| Formula | Space group | System | Method | Remark | Calculated band gap [eV] | measured |
|---|---|---|---|---|---|---|
| zirconium(IV) oxide (ZrO2) | P4_2/nmc | external pressure of 3 GPa | HSE03 | - | 5.45 | ZrO2 (tetragonal, P42/nmc) at ambient pressure: band gap = 5.8 eV |
| Ag-Cu-Ga compound AgCu2Ga | F-43m | - | DFT-r2SCAN | - | 0.00 | - |
| ordered CdS0.5Te0.5 | P3m1 | (0001) in-plane biaxial strain of -0.75% | DFT-PBEsol | - | 0.00 | - |
| ordered Si0.5Ge0.5 | Pm | under uniaxial strain of -0.8% in the [010] direction | HSE06@PBE | - | 0.77 | Si0.5Ge0.5 (alloy, amorphous): optical gap = 1.45 eV (film, hydrogenated a-Si,Ge:H, about 50 at.% Ge, glow discharge, Tauc plot) |
| ordered Hf0.5Ti0.5N | P-6m2 | at the lattice parameters of HfZrN2 | PBEsol+SOC | - | 0.00 | - |
| wurtzite aluminium nitride | - | (0001) in-plane biaxial strain of +1% | DFT-PBEsol | - | 3.91 | unstrained AlN (wurtzite, P63mc): band gap = 5.9 eV (300 K) |
| GaAl2N3 | P3m1 | - | GW (G0W0 from LDA) | - | 4.22 | GaAl2N3 (alloy, P63mc): band gap = 4.87 eV (film, optical transmittance and reflectance) |
| Y2HfTiO7 (yttrium hafnium titanium oxide) | Cm | (010) biaxial strain, ε∥ = -3%, ε⊥ = 0 | DFT-PBEsol | - | 4.17 | - |
| Mg-Lu-In-Tl compound MgLuIn3Tl3 | P-4m2 | (001) in-plane biaxial strain of +1% | DFT-r2SCAN | - | 0.00 | - |
| GeBi2Se2Te2 | Imm2 | - | rev-vdW-DF2 | doubtful: the gap is so narrow that the bands may be crossed or inverted | 0.02 | - |
| CuAu-ordered Ga0.5Al0.5N | P-4m2 | (110) in-plane biaxial strain of -1.5% | GW (G0W0 from PBE) | - | 4.13 | - |
| rubidium tellurite (Rb2TeO3) | C2/m | - | HSE06@PBE | - | 4.83 | - |